Within r²SCAN+rVV10, vacancy-ordered double perovskite cesium hexaiodotitanate is found to have an electron effective mass m* of 2.05 mₑ.
A (001)-oriented surface of cesium platinum silicide CsPt2Si2 (I4/mmm, tetragonal) was studied in GGA-PBE, where its γ_surf equals 0.24 J/m².
Within r²SCAN, ordered K0.5Na1.5BaO2 (Cmme, orthorhombic) is found to have a calculated density of 4.09 g/cm3, a signed distance to the hull of all other phases (positive above) of 116 meV/atom and a cohesive energy of 3.73 eV per atom.
Within r²SCAN+rVV10, a (111)-oriented surface of Zr2MoRh intermetallic (Fm-3m, cubic) is found to have a γ_surf of 2.60 J/m².
Within r²SCAN, body-centered cubic elemental tantalum is found to have a V/N of 18.1 Å3/atom. Experimentally, Ta (Im-3m) has a volume of 18.06 Å³/atom (diffraction).
Within r²SCAN, a (10-11)-oriented surface of LiBaRh4 intermetallic (P-6m2, hexagonal) is found to have a γ_surf of 1.14 J/m².
Within r²SCAN, a (001)-oriented surface of GeHfS (P4/nmm, tetragonal) is found to have a workfunction of 4.56 eV.
Within r²SCAN, the zinc aluminum iridium oxide ZnAl2Ir2O7 (R3m, rhombohedral) is found to have a calculated Eg of 1.91 eV.
the nickel tin selenide NiSn17Se36 (P-3m1, trigonal) was studied in r²SCAN+rVV10, where its calculated Eg equals 0.74 eV.
A (001)-oriented surface of cesium copper selenide Cs3Cu4Se4 (C2/m, monoclinic) was studied in GGA-PBE, where its γ_surf equals 0.14 J/m².
ClINb (F-43m, cubic) was studied in HSE06+D3, where its magnetization M equals 0.00 μB per atom.
Within r²SCAN, fergusonite yttrium orthoniobate is found to have a V/N of 12.3 Å3/atom. Experiment gives it a volume of 12.22 Å³/atom (diffraction).
the lead bismuth vanadium oxide PbBiVO5 (C2/m, monoclinic) was studied in HSE, where its calculated direct band gap equals 3.82 eV.
MgO: MgO with 3 N added, in charge state +1, structure 6f0f87 was studied in r²SCAN, where its ΔE vs. initial structure equals -0.69 eV.
diiridium trioxide (R-3c, rhombohedral) was studied in r²SCAN, where its bulk modulus K equals 266 GPa.
F/Si4/H at 1.5% tensile strain and an electron density of 1.6×10¹³ cm⁻² was studied in r²SCAN, where its Stark-effect gap shift ΔEg equals 24 meV.
HfO2:Ta,La with a 3-fold VO beside both dopants (Δμ(O) = −2.5 eV) was studied in VASP (PBEsol, Makov-Payne), where its trap depth of the first electron equals 1.46 eV, its first-electron relaxation energy equals 1.09 eV, its effective electron correlation energy U equals 0.323 eV and its binding energy equals 1.07 eV.
Within r²SCAN+rVV10, the thallium yttrium sulfide TlYS2 (P6_3/mmc, hexagonal) is found to have a calculated Eg of 1.68 eV.
ordered RhSn0.5Si0.5 (Pmmn, orthorhombic) was studied in r²SCAN, where its calculated density equals 8.90 g/cm3, its signed distance to the hull of all other phases (positive above) equals -13 meV/atom, its cohesive energy equals 5.40 eV per atom and its D(EF) equals 0.29 per eV per atom.
Within r²SCAN, the scandium gallium oxide ScGa3O6 (R3, rhombohedral) is found to have a calculated Eg of 4.13 eV.
the titanium niobium carbide TiNbC2 (P4/mmm, tetragonal) was studied in r²SCAN, where its calculated Eg equals 0.00 eV.
Ru/Co3/Cu1 at +0.5% strain was studied in GGA-PBEsol, where its E_strain (magnet + cap) equals 2.03 J/m².
Within r²SCAN, anhydrous thallium alum (P-3, trigonal) is found to have a calculated density of 4.32 g/cm3, a signed distance to the hull of all other phases (positive above) of -30 meV/atom and a cohesive energy of 4.72 eV per atom.
Within r²SCAN, the neutral zinc vacancy in Pt3Cu2Zn intermetallic (Immm, orthorhombic) (Zn-rich) is found to have a defect formation energy of 2.63 eV.